Al3 Ga1 O6 (space group R3) (-1.5% biaxial strain parallel to (0001)) was studied in MACE-MPA-0 (machine-learned potential) (remark: without LO-TO splitting), where its top optical phonon equals 730 cm⁻¹.
Pb4 S1 Se3 (space group Pmm2) (space group Pmm2 prior to optimization) was studied in GFN1-xTB (tight binding) (remark: without LO-TO splitting), where its top optical phonon equals 234 cm⁻¹.
Within PET-OMat-S (machine-learned potential), Ni1 Pd1 Sn2 (space group P21/m) (remark: without LO-TO splitting) is found to have a top optical phonon of 200 cm⁻¹.
Within PET-MAD-S 1.6+D3(BJ) (machine-learned potential), Al1 B3 N4 (space group Imm2) (at 1.5 gigapascals) (remark: without LO-TO splitting) is found to have a top optical phonon of 1551 cm⁻¹.
Within MACE-MPA-0 (machine-learned potential), Al2 Cu3 Rh3 (space group R-3m) (remark: without LO-TO splitting) is found to have a top optical phonon of 266 cm⁻¹.
Mo1 N2 Zr1 (space group P-3m1) was studied in PET-OMat-S (machine-learned potential) (remark: without LO-TO splitting), where its top optical phonon equals 538 cm⁻¹.
Within PBEsol, hexagonal diamond silicon (space group P63/mmc) (-1.5% biaxial strain parallel to (0001)) (remark: without LO-TO splitting) is found to have a top optical phonon of 517 cm⁻¹. Experiment gives unstrained Si (4-layer polytype, P63/mmc) a highest zone-centre phonon of 516 cm⁻¹ (powder, Raman at room temperature).
Within PET-OMAD-S (machine-learned potential), As5 Ga7 P2 (space group R3m) (remark: without LO-TO splitting) is found to have a top optical phonon of 356 cm⁻¹.
GeSi5 (space group P31m) was studied in PET-OMat-S (machine-learned potential) (remark: without LO-TO splitting), where its top optical phonon equals 492 cm⁻¹.
fluorite-type cobalt disilicide was studied in GFN1-xTB (tight binding) (remark: without LO-TO splitting), where its top optical phonon equals 336 cm⁻¹.
Within PBEsol, LaRu2Ge2 (space group I4/mmm) (remark: without LO-TO splitting) is found to have a top optical phonon of 288 cm⁻¹.
Within Vashishta (force field), 4H-silicon carbide (+2.4% uniaxial deformation along [1-100], cell otherwise fixed) (remark: without LO-TO splitting) is found to have a top optical phonon of 1015 cm⁻¹. In the lab, unstrained SiC (3-layer polytype, F-43m) shows a highest zone-centre phonon of 795 cm⁻¹ (Raman).
Within MACE-MPA-0 (machine-learned potential), Hf2 N5 Nb1 Ti2 (space group Imm2) (remark: without LO-TO splitting) is found to have a top optical phonon of 540 cm⁻¹.
Re1 Si1 Ti1 (space group P-62m) (+1% [0001] uniaxial strain) was studied in SevenNet-l3i5 (machine-learned potential) (remark: without LO-TO splitting), where its top optical phonon equals 367 cm⁻¹.
sulfur (space group P3221) was studied in PET-MAD-S 1.6 (machine-learned potential) (remark: doubtful: it relaxed to a cell whose proportions differ from the given one's by over 8%; without LO-TO splitting), where its top optical phonon equals 466 cm⁻¹. When S (orthorhombic S8, Fddd) is measured, the highest zone-centre phonon is 470 cm⁻¹ (powder, Raman).
Within r²SCAN+rVV10, Mo4 S1 Se4 Te3 (space group P3m1) (remark: without LO-TO splitting) is found to have a top optical phonon of 410 cm⁻¹.
tantalum ditelluride (space group R-3m) (+1.5% [11-20] uniaxial strain) was studied in PBE+D3(BJ) (remark: without LO-TO splitting), where its top optical phonon equals 219 cm⁻¹.
Within GFN1-xTB (tight binding), w-boron nitride (remark: without LO-TO splitting) is found to have a top optical phonon of 1034 cm⁻¹. As measured, BN (hexagonal, AA' stacking, P63/mmc) has a highest zone-centre phonon of 1367 cm⁻¹ (infrared spectroscopy).
C5 Si4 Ti1 (space group R3m) was studied in SevenNet-l3i5+D3(BJ) (machine-learned potential) (remark: without LO-TO splitting), where its top optical phonon equals 846 cm⁻¹.
Within PBEsol, zinc silicon nitride (space group R3m) (+2.4% biaxial strain parallel to (0001)) (remark: without LO-TO splitting) is found to have a top optical phonon of 973 cm⁻¹.
SnCd3Se2Te2 (space group C2/m) was studied in MACE-MPA-0 (machine-learned potential) (remark: without LO-TO splitting), where its top optical phonon equals 131 cm⁻¹.
Within PET-MAD-S 1.6 (machine-learned potential), α-tantalum hemicarbide (space group P-3m1) (+2.4% biaxial strain parallel to (0001)) (remark: without LO-TO splitting) is found to have a top optical phonon of 623 cm⁻¹.
Within PBE, P1 Pb1 S1 Y1 (space group P4/mmm) (-4.5% equibiaxial strain in (001), other strain components zero) (remark: without LO-TO splitting) is found to have a top optical phonon of 273 cm⁻¹.
titanium orthosilicate (space group Cmmm) was studied in r2SCAN (remark: without LO-TO splitting), where its top optical phonon equals 874 cm⁻¹.